Calculated properties

## ZrIrCu (Cmcm, #63)
DFT (LDA) results
theoretical band gap: 0.0 eV

## CaWO4 (I41/a)
PET-OMAD-S (machine-learned potential) results
volume: 13 Å³/atom
experiment: volume 13.02 Å³/atom (298 K, diffraction)

## β-divanadium pentoxide, +2.4% uniaxial deformation along [100], cell otherwise fixed
DFT (LDA) results
theoretical smallest direct gap: 1.614 eV
experiment: unstrained V2O5 (Pmmn): smallest direct gap 2.3 eV (powder, diffuse reflectance)

## Zr2InN (R-3m)
MS0 results
density of states within about 0.2 eV of the Fermi level: 0.421 states/eV per atom
mean Fermi velocity: 3.998 10⁵ m/s

## ZrNiCuAl (P-6m2, #187)
DFT-r2SCAN results
phonon-limited resistivity at 300 K: 50 μΩ cm

## YScSbAsO8 (I-4m2)
DFT (LDA) results
theoretical band gap: 2.9 eV

## HfZr3Pd2 (P4mm, #99)
DFT-PBEsol results
density of states within about 0.2 eV of the Fermi level: 0.666 states/eV per atom
shear modulus (Hill average): 52.36 GPa
Young's modulus (Hill average): 139.5 GPa
elastic constant C11: 214.7 GPa
elastic constant C12: 98.14 GPa
elastic constant C13: 116.0 GPa

## SrSc2ZrO6 (P-3m1, #164)
PET-OMat-S (machine-learned potential) results
remark: without LO-TO splitting
highest zone-center phonon frequency: 807 cm-1

## trirutile magnesium ditantalate, +1.6% uniaxial deformation along [110], cell otherwise fixed
DFT-HSE06 results
theoretical band gap: 4.4 eV
experiment: MgTa2O6 (P42/mnm): optical gap 4.28 eV (at an unstated temperature, from the absorption edge in transmission, on a single crystal)

## wurtzite beryllium telluride, external pressure of 1 GPa
DFT-r2SCAN results
volume: 22 Å³/atom

## HgBe3STe3 (Amm2, #38)
MACE-MPA-0 (machine-learned potential) results
formation energy: -0.4 eV/atom

## CaFeOSe (P2_1, #4)
PBEsol+DMFT results
largest lasting moment of a d shell in the paramagnet: 3.777 μB
largest instantaneous moment of a d shell: 3.809 μB